| compound | symmetry | theory | result | expt. |
|---|---|---|---|---|
| EuCo3O6 | C2/m | r²SCAN+U | magnetization 0.63 T; spin polarisation at the Fermi level 96 % | - |
| MnFeB2 | Pmn21 | DFT (r2SCAN) | magnetization 1.48 T; spin polarisation at the Fermi level -30 % | MnFeB2 (alloy, Pnma): saturation moment per atom 0.6816 μB (magnetometry) |
| CsFeF3 | C2/c | r²SCAN+U | magnetization 0.19 T | CsFeF3 (6H hexagonal perovskite, P63/mmc): saturation moment per atom 0.262 μB (4.2 K) |
| NiRhPd | Cm | DFT (r2SCAN) | magnetization 0.63 T; spin polarisation at the Fermi level -46 % | - |